{"compound": "Ti6ON", "space_group": "P-31c", "method": "DFT (r2SCAN)", "volume [A^3/atom]": 14}
{"compound": "FeLaO₆SnSr", "space_group": "P2₁, #4", "method": "r2SCAN+U", "calculated density [g/cm3]": 6.44, "ΔE vs. competing phases [meV per atom]": 21}
{"compound": "Cu₃Li₂", "space_group": "I4/mmm, #139", "method": "DFT (r2SCAN)", "calculated density [g/cm3]": 5.53, "ΔE vs. competing phases [meV per atom]": 70, "cohesive energy [eV per atom]": 2.94, "DOS at the Fermi level [per eV per atom]": 0.29}
{"compound": "BGaPt₃(131)", "space_group": "Cmcm, #63", "method": "DFT (r2SCAN)", "surface energy γ [J m-2]": 1.2}
{"compound": "Au₂O₇Se₂", "space_group": "Pba2, #32", "method": "r2SCAN+rVV10", "volume [A^3/atom]": 14, "measured": "volume 14.18 Å³/atom (diffraction)"}
{"compound": "In₄La₃Mg₇", "space_group": "Immm, #71", "method": "r2SCAN+rVV10", "ΔEf [eV per atom]": -0.4}
{"compound": "monoclinic bismuth chromite", "method": "Meep, on r2SCAN with the gap of HSE06", "wire grid polarizer contrast ratio at 365 nm [dB]": 1.1, "WGP transmittance at 365 nm [%]": 95}
{"compound": "C₅Sc₄", "space_group": "Pbam, #55", "method": "DFT (r2SCAN)", "volume [A^3/atom]": 13}
{"compound": "ordered Cd₀.₅Zn₀.₅GeP₂", "space_group": "I4̄, #82", "method": "DFT (r2SCAN)", "high-frequency dielectric constant ε∞ (r2SCAN)": 10.74}
{"compound": "ordered Sb₂Se₀.₇₅S₂.₂₅", "space_group": "P1̄, #2", "method": "HSE06+D3", "net magnetic moment μ [μB per atom]": 0.0}
{"compound": "O₆ScV₂", "space_group": "Cm, #8", "method": "r2SCANh", "net magnetic moment μ [μB per atom]": 0.0}
{"compound": "C40 niobium disilicide", "space_group": "P6₂22, #180", "method": "DFT (r2SCAN)", "electrical resistivity of a square nanowire 8 nm wide at 300 K (r2SCAN) [micro-ohm cm]": 34.0}
{"compound": "Al₉B₂CrO₁₈", "space_group": "P1, #1", "method": "r2SCAN+U", "remark": "the magnetic order is undecided", "largest local moment [Bohr magnetons]": 2.40, "net magnetization [T]": 0.11, "ferromagnetic stabilization energy relative to the lowest competing magnetic order [meV per magnetic atom]": 0.0}
{"compound": "defect chalcopyrite mercury gallium selenide", "space_group": "I4̄, #82", "method": "DFT (r2SCAN)", "r2SCAN-BTE phonon thermal conductivity at 300 K, maximised over all directions [W m-1 K-1]": 2.09}
{"compound": "Al₂Si₄W₃(131)", "space_group": "C2, #5", "method": "DFT (r2SCAN)", "surface energy γ [J m-2]": 2.2}
{"compound": "Cu2GeSe3", "space_group": "Cc", "system": "temperature: 300", "method": "Boltzmann equation in PET-MAD, on a structure that the potential relaxed and DFT didn't", "remark": "without scattering by electrons", "Tr(κL)/3 at 300 K (BTE, ML interatomic potential) [W m-1 K-1]": 3.95, "MLIP-BTE lattice thermal conductivity κL in the best-conducting direction at 300 K [W m-1 K-1]": 4.32, "smallest eigenvalue of κ_lat (ML potential, phonon BTE, T = 300 K) [W m-1 K-1]": 3.58, "ratio of largest to smallest principal lattice thermal conductivity at 300 K from the phonon Boltzmann equation with a machine-learnt potential": 1.21, "κL,avg (300 K, isotopically pure, BTE, MLIP) [W m-1 K-1]": 3.98, "BTE-calculated a-axis lattice thermal conductivity κL at T = 300 K using a machine learning potential (MLP) [W m-1 K-1]": 4.21, "measured": "Cu2GeSe3 (Imm2): thermal conductivity 2.4 W/(m K) (polycrystal, 298 K); Cu2GeSe3 (low-temperature modification): thermal conductivity 2.4 W/(m K) (sample with excess Se)"}
{"compound": "InO₃Sc(112̄0)", "space_group": "P6₃cm, #185", "method": "DFT (r2SCAN)", "surface energy γ [J m-2]": 0.9}
{"compound": "ScTi2N2", "space_group": "R-3m", "method": "DFT (r2SCAN)", "shear elastic modulus [GPa]": 103, "Young's modulus [GPa]": 262}
{"compound": "Hg5Se4S", "space_group": "R3m", "method": "r2SCAN+rVV10", "hyperbolic window width ΔE [eV]": 0.00, "chroma √(a*² + b*²)": 4, "CIE 1976 lightness (L*)": 64, "red–green coordinate a*": -4, "color coordinate b*": 1, "solar absorptance of a flat surface [%]": 70}
{"compound": "L10 CoPt", "space_group": "P4/mmm", "method": "DFT (r2SCAN)", "volume [A^3/atom]": 13, "measured": "volume 13.34 Å³/atom (diffraction)"}
{"compound": "BeGeP2", "space_group": "I-42d", "method": "Boltzmann equation in r2SCAN+rVV10", "off-diagonal share of the lattice thermal conductivity at 300 K from r2SCAN Boltzmann transport [%]": 0.39, "lattice thermal conductivity anisotropy ratio κ_max/κ_min at 300 K (BTE, r2SCAN)": 1.05, "minimum principal component of κph(300 K) from the BTE at the r²SCAN level [W m-1 K-1]": 65.95, "mean ratio of phonon line width to phonon frequency at 300 K (DFT-BTE, r2SCAN) [%]": 0.21, "lattice thermal conductivity (κxx + κyy + κzz)/3 at 300 K (r2SCAN, BTE) [W m-1 K-1]": 66.97}
{"compound": "MoRe₅Ti₄(203)", "space_group": "P4/mmm, #123", "method": "DFT (r2SCAN)", "surface energy γ [J m-2]": 3.3}
{"compound": "C₄Nb₃Sc", "space_group": "Pm3̄m, #221", "method": "G₀W₀@r2SCAN", "G0W0 electron lifetime at 2 eV [fs]": 7.9, "G0W0 electron inelastic scattering length at 2 eV [nm]": 4.4, "G0W0 electron inelastic scattering length at 5 eV [nm]": 1.2, "quasihole lifetime at 2 eV from one-shot GW [fs]": 14.0, "hole IMFP at 2 eV (G0W0) [nm]": 8.6}
{"compound": "tetragonal perovskite O₃PbV", "system": "temperature: 300, grain: 50, mass of: Pb, mass: 40.0", "method": "Boltzmann equation in the hybrid HSE06, with Pb's mass set to 40", "remark": "without scattering by spins", "HSE06 phonon thermal conductivity in the b direction at 300 K from Boltzmann transport theory with one element's mass artificially altered [W m-1 K-1]": 16.59, "HSE06 phonon thermal conductivity in the c direction at 300 K from the Boltzmann transport equation with the mass of one atomic species changed [W m-1 K-1]": 6.79, "HSE06 mean phonon thermal conductivity κph from the Boltzmann transport equation for 50 nm grains at 300 K with the mass of one atomic species altered [W m-1 K-1]": 6.99}
{"compound": "lutetium carbodiimide", "space_group": "R3̄c, #167", "method": "DFT (r2SCAN)", "lattice thermal conductivity along the a axis at 300 K from the Boltzmann transport equation with r2SCAN [W m-1 K-1]": 2.81, "r2SCAN lattice thermal conductivity κL in the b direction at 300 K from the phonon Boltzmann equation [W m-1 K-1]": 2.81, "c-axis phonon thermal conductivity κph at T = 300 K (Boltzmann transport equation, r²SCAN meta-GGA) [W m-1 K-1]": 4.65, "thermal-conductivity-weighted median phonon mean free path at 300 K from r2SCAN BTE calculations [nm]": 19.0, "Tr(κL)/3 of the isotopically pure material at 300 K (BTE, r2SCAN functional) [W m-1 K-1]": 3.42, "fractional four-phonon contribution to the inverse lifetime of heat-carrying phonons at 300 K from Boltzmann transport theory at the r2SCAN level [%]": 36.8}
{"compound": "MgCdGe2P4", "space_group": "I-4", "method": "r2SCAN+rVV10", "r2SCAN-BTE phonon thermal conductivity at 300 K, maximised over all directions [W m-1 K-1]": 13.85}
{"compound": "SrCu2GeSe4", "space_group": "Ama2", "method": "r2SCAN+rVV10", "shear elastic modulus [GPa]": 26, "Young's modulus [GPa]": 67}
{"compound": "As₂O₆Sr", "space_group": "P6₃/mcm, #193", "method": "hybrid DFT (HSE06)", "calculated minimum direct band gap [eV]": 5.91}
{"compound": "AgGa5Te8", "space_group": "P-42m", "method": "strained cells' levels (r2SCAN, without spin-orbit coupling)", "valence-band deformation potential [eV]": 2.4}
{"compound": "SSeTl(100)", "space_group": "C2, #5", "method": "r2SCAN+rVV10", "remark": "perhaps lowered by a distortion", "surface energy γ [J m-2]": 0.2}
{"compound": "CaAg2Si2", "space_group": "I4/mmm", "method": "anisotropic Eliashberg theory in r2SCAN", "anisotropic Eliashberg Tc (r2SCAN, with any spin-orbit correction) [K]": 0.0}
{"compound": "BaBe₃O₄", "space_group": "P6̄2c, #190", "method": "DFT (r2SCAN)", "ΔEf [eV per atom]": -2.9}